DFT results

Formula & Symmetry & Case & Functional & Remark & Result & measured \\
\hline
V5Si3 & I4/mcm & - & HSEsol & - & volume 12.4 Å³ per atom & volume = 13.21 Å³/atom (diffraction) \\
orthorhombic SrZrO$_{3}$ & Pnma & r2SCAN-optimized structure & r2SCAN0 & - & calculated band gap 6.47 eV & - \\
BaTi$_{4}$O$_{9}$ & Pmmn & - & B3LYP & - & volume 12.7 Å³ per atom & - \\
chalcopyrite MnGeAs$_{2}$ & - & - & SCAN & - & spin moment of Mn 4.05 μB & - \\
infinite-layer LaNiO$_{2}$ & - & - & vdW-DF3-opt2 & - & spin moment of Ni 0.61 μB & - \\
Li$_{2}$Mo$_{2}$O$_{5}$(SeO$_{3}$)$_{2}$ & Pmn2$_{1}$ & - & DFT (r2SCAN) & - & calculated band gap 2.68 eV & - \\
CaCuP$_{2}$O$_{7}$ & P2$_{1}$/c & - & r2SCAN+U, with HSE06's ε∞ & - & static permittivity 7.6 & static permittivity = 7.33 (ceramic, at microwave frequency) \\
hexagonal Mn$_{5}$Si$_{3}$ & - & - & SCAN & - & energy of formation -0.34 eV per atom & formation enthalpy = -48 kcal/mol (D88, 298 K) \\
zinc-blende BP & F-43m & - & revPBE & - & energy of formation -0.41 eV per atom & formation enthalpy = -115.5 kJ/mol, or -0.5985 eV/atom (cubic, 298 K) \\
CsOs$_{2}$O$_{6}$ & Fd$\bar{3}$m & - & r2SCAN0 & - & spin moment of Os 1.07 μB & - \\
LiF & Fm-3m & - & r2SCAN+D3 & - & TO phonon at Γ 339 cm⁻¹ & zone-centre TO phonon = 320 cm⁻¹ (NaCl structure, 298 K, IR reflectivity analysis) \\
Na$_{2}$Ti$_{3}$O$_{7}$ & P2$_{1}$/m & - & vdW-DF-cx & - & energy of formation -2.89 eV per atom & formation enthalpy = -3.007 eV/atom (298 K, Kubaschewski's thermochemical tables) \\
clathrate-I Ba$_{4}$Au$_{3}$Ge$_{20}$ & - & - & HSE06+D3 & - & energy of formation -0.37 eV per atom & - \\
AgAuTe4 & P2/c & - & optB88-vdW & - & volume 29.0 Å³ per atom & volume = 27.76 Å³/atom (diffraction) \\
spinel Tm$_{2}$CdS$_{4}$ & - & - & OFR2 & - & lattice constant a 11.035 Å & a = 11.085 Å (spinel) \\
skutterudite CoP$_{3}$ & - & - & vdW-DF3-opt2 & - & volume 14.3 Å³ per atom & volume = 14.33 Å³/atom (diffraction) \\
Sr$_{2}$YTaO$_{6}$ & P2$_{1}$/c & - & r2SCAN0 & - & static permittivity 24.0 & Sr(Y0.5Ta0.5)O3 (alloy, perovskite): static permittivity = 28 (ceramic, microwave frequency) \\
forsterite (Mg$_{2}$SiO$_{4}$) & Pnma & r2SCAN-optimized structure & r2SCAN with independent particles and HSE06's gap, where absorption reaches 1 per μm & - & calculated optical gap 7.20 eV & band gap = 8.8 eV (forsterite, 298 K, approximate value) \\
rhombohedral B$_{4}$C & - & - & optB88-vdW & - & lattice constant a 5.645 Å; lattice constant c 12.106 Å & a = 5.6, c = 12.12 Å (rhombohedral boron carbide, hexagonal axes, X-ray diffraction) \\
NaNO$_{2}$ & Imm2 & - & r2SCAN+D4 & - & isotropic shear modulus 13.2 GPa; isotropic Young's modulus 34.9 GPa; isotropic Poisson's ratio 0.317; elastic constant C11 38.9 GPa; elastic constant C12 26.3 GPa; elastic constant C13 11.6 GPa & - \\
monoclinic ZrO$_{2}$ & - & - & r2SCAN+rVV10 & - & volume 11.7 Å³ per atom & volume = 11.74 Å³/atom (diffraction) \\
B2 MgAg & - & - & DFT (r2SCAN) & - & isotropic shear modulus 32.2 GPa; isotropic Young's modulus 83.9 GPa; isotropic Poisson's ratio 0.303; elastic constant C11 90.0 GPa; elastic constant C12 61.2 GPa; elastic constant C13 61.2 GPa & C11 = 83.8 GPa (single crystal, 300 K, ultrasonic pulse-echo), C12 = 56 GPa (B2, single crystal, 298 K) \\
BaHgS$_{2}$ & Pmc2$_{1}$ & - & DFT (PBE) & - & calculated least direct gap 1.25 eV & - \\
chalcopyrite MgSiP2 & I-42d & - & hybrid DFT (HSE06) & - & calculated least direct gap 1.99 eV & band gap = 2.03 eV (chalcopyrite) \\
rock-salt LiH & - & - & rev-vdW-DF2 & without LO-TO splitting & top optical phonon 581 cm⁻¹ & highest zone-centre phonon = 590.4 cm⁻¹ (zone-centre TO phonon) \\
chalcopyrite CuGaTe2 & I-42d & - & B3LYP & - & lattice constant a 6.178 Å; lattice constant c 12.257 Å & a = 6.013, c = 11.92 Å (chalcopyrite) \\
empressite (AgTe) & - & cell and ions relaxed in r2SCAN+rVV10 & hybrid DFT (HSE06) & - & calculated band gap 0.83 eV & band gap = 0.73 eV (orthorhombic) \\
Cs2MgGe3Se8 & P212121 & - & vdW-DF-cx & - & energy of formation -0.72 eV per atom & - \\
pseudobrookite MgTi$_{2}$O$_{5}$ & - & r2SCAN-optimized structure & DD-r2SCANH & - & calculated band gap 5.20 eV & band gap = 3.6 eV (298 K) \\
diopside (CaMgSi2O6) & C2/c & - & r2SCANh & - & volume 10.9 Å³ per atom & volume = 10.98 Å³/atom (diffraction) \\
C15 HfV$_{2}$ & - & - & DFT (r2SCAN) & in its own antiferromagnetic order & net moment 0.00 μB per atom & - \\
scheelite-type PbMoO$_{4}$ & - & - & revPBE & - & elastic constant C33 72.3 GPa; elastic constant C44 17.8 GPa; elastic constant C66 24.3 GPa & C33 = 95 GPa (wulfenite, single crystal, 298 K), C44 = 26.7 GPa (wulfenite, 298 K), C66 = 35.4 GPa (experiment of Gabrielyan 1975) \\